First-principles data

Calculations on Sc3Ru3SiSb2 (space group P-62m) with r2SCAN yield an imaginary part of the dielectric constant due to interband transitions at 3 eV of 21 and an imaginary part of the dielectric constant due to interband transitions at 5 eV of 6.7.

Calculations on BaIr2O6 (space group R3) with r2SCAN yield a highest spin moment in any atom-centred sphere of 0.47 Bohr magnetons.

Calculations on RbAu4In2 (space group I4/mcm) with r2SCAN yield a volume per atom of 24 Å3/atom. When it is measured, the volume is 23.06 Å³/atom (293 K, diffraction).

With r2SCAN, we obtain for Ru2ZrSn (space group P4/mmm) a Ru-4d N(EF) per eV per Ru atom of 0.17, a Zr-4d N(EF) per eV per Zr atom of 0.015, a Sn-5s N(EF) per eV per Sn atom of 0.004 and a Sn-5p N(EF) per eV per Sn atom of 0.015.

Calculations on BaVSe3 (space group P2_1/m) with r2SCAN+rVV10 yield a volume per atom of 27 Å3/atom. Experiment gives BaVSe3 (P63/mmc) a volume of 24.87 Å³/atom (diffraction).

Calculations on MoPd2Au2 (space group P-3m1) with r2SCAN yield an avg. Bader charge (Mo) of 0.58 e, an avg. Bader charge (Pd) of -0.23 e and an avg. Bader charge (Au) of -0.07 e.

Calculations on Sr3NbV2O9 (space group P2) with r2SCAN+U yield a heat of formation of -3.1 eV/atom.

With r2SCAN, we obtain for TaPd5Cu2 (space group I4/mmm) an elastic shear modulus of 75.1 GPa, a Young's modulus E of 200 GPa, a Poisson's ratio (μ) of 0.33, a density ρ of 12.2 g cm⁻³, a B of 194 GPa and a Ranganathan–Ostoja-Starzewski anisotropy index of 0.69.

Calculations on C14H10CdN6O6 (space group C2/c) with r2SCAN+rVV10 shifted to the HSE06 gap yield a lowest photon energy with direct absorption coefficient α_dir ≥ 1 μm⁻¹ of 3.29 eV, a calculated absorption threshold measured from the band-gap energy of 0.02 eV, a lowest photon energy with direct absorption coefficient α_dir ≥ 10 μm⁻¹ of 3.34 eV, an absorption coefficient at 589 nm from direct transitions of 0.00 per μm and a maximum theoretical PV efficiency for a 0.5-micrometer-thick absorber (direct absorption only) of 1.7 %.

With r2SCAN, we obtain for Sc2TiAl9 (space group P4/mmm) a magnitude of CQ(Ti) of 5.46 MHz and a highest nuclear quadrupole resonance frequency of titanium of 1.17 MHz.

With r2SCAN+U, we obtain for Cs3Li2PuBr8 (space group P-3m1) an avg. Bader charge (Cs) of 0.87 e, an avg. Bader charge (Li) of 0.90 e, an avg. Bader charge (Pu) of 1.93 e and an avg. Bader charge (Br) of -0.79 e.

With r2SCAN+rVV10, we obtain for C12H15ClN4O7 (space group P-1) an electron band mass of 6.70 m_0.

Calculations on AmTl9Po6 (space group I4/m) with r2SCAN+rVV10 yield a magnetization M of 0.4 μ_B/atom.

With r2SCAN+rVV10, we obtain for C18H18O2 (space group P-1) a volume per atom of 9 Å3/atom.

With r2SCAN, we obtain for Ni7Pt5 (space group P1) a N(EF) with SOC of 0.85 per eV per atom and a spin-orbit-corrected cohesive energy E_coh of 4.88 eV/atom.

Calculations on HgFeCl14 (space group C2) with HSE06 yield a calculated E_gap of 1.1 eV.

Calculations on Ba3Sr2Ag2 (space group C2/m) with r2SCAN yield a bulk modulus B0 of 13 GPa.

With r2SCAN, we obtain for Li2SrNiH8 (space group P-3m1) a heat of formation of -0.4 eV/atom.

Calculations on NiCo2Te4 (space group C2/m) with r2SCAN yield an avg. Bader charge (Ni) of 0.18 e, an avg. Bader charge (Co) of 0.15 e and an avg. Bader charge (Te) of -0.12 e.

With r2SCAN, we obtain for CaScZrPt2 (space group I-4m2) a N(EF) with SOC of 0.75 per eV per atom and a spin-orbit-corrected cohesive energy E_coh of 5.39 eV/atom.

With r2SCAN+rVV10, we obtain for AgPdSbTe3 (space group Pnma) a N(EF) with SOC of 0.17 per eV per atom.

Calculations on K2CuBr3 (space group Pnma) with r2SCAN+rVV10 yield an energy spacing of the two uppermost valence bands of 0.00 eV.

With r2SCAN+rVV10, we obtain for Fr2CoCrS4 (space group Fddd) an average Bader volume of Fr of 41.7 Å3, an average Bader volume of Co of 12.4 Å3, an average Bader volume of Cr of 10.3 Å3 and an average Bader volume of S of 32.4 Å3.

Calculations on C18H18N8NiO2 (space group P-1) with r2SCAN+rVV10 yield an electron band mass of 10.00 m_0.

Calculations on CaAlSnH (space group P3m1) with r2SCAN shifted to the HSE06 gap yield a calculated absorption threshold measured from the band-gap energy of 0.77 eV, a lowest photon energy with direct absorption coefficient α_dir ≥ 10 μm⁻¹ of 1.98 eV, an absorption coefficient at 589 nm from direct transitions of 15 per μm and a maximum theoretical PV efficiency for a 0.5-micrometer-thick absorber (direct absorption only) of 12.7 %.

With r2SCAN+rVV10, we obtain for KNbOBr2Cl2 (space group C2) a calculated minimum vertical gap between the valence and conduction bands of 2.21 eV.

Calculations on Mn3CoAs2 (space group P-4m2) with r2SCAN yield a volume per atom of 15 Å3/atom.

Calculations on K4AuBr2Cl (space group P2/m) with HSE06 yield a calculated minimum vertical gap between the valence and conduction bands of 3.82 eV, a calculated band gap with SOC of 3.74 eV and a calculated minimum direct band gap with spin-orbit coupling of 3.74 eV.

Calculations on BaCa2Ga2Al3 (space group P6_3/mmc) with r2SCAN yield a ρλ along the worst axis of 41.4 ×10⁻¹⁶ Ω m².

With r2SCAN, we obtain for NpRh3H (space group Pm-3m) a heat of formation of -0.5 eV/atom.

With r2SCAN, we obtain for NiAuAs4 (space group P2_1/c) a per-atom electron population of the occupied Ni(3d) states of 8.7, a nickel 3d band centre (filled states only, Fermi level at zero) of -2.78 eV, a per-atom electron population of the occupied Au(5d) states of 9.3, a gold 5d band centre (filled states only, Fermi level at zero) of -5.83 eV, a per-atom electron population of the occupied As(4s) states of 1.8 and an arsenic 4s band centre (filled states only, Fermi level at zero) of -11.23 eV.

With r2SCAN + SOC, we obtain for C4H4N2S2 (space group P2_1/c) a spin-splitting energy ΔE (VB) of 0.00 meV, a spin-splitting coefficient αVB of 0.00 eV Å, a conduction-electron spin splitting of 0.00 meV and a conduction band spin splitting parameter αc of 0.00 eV Å.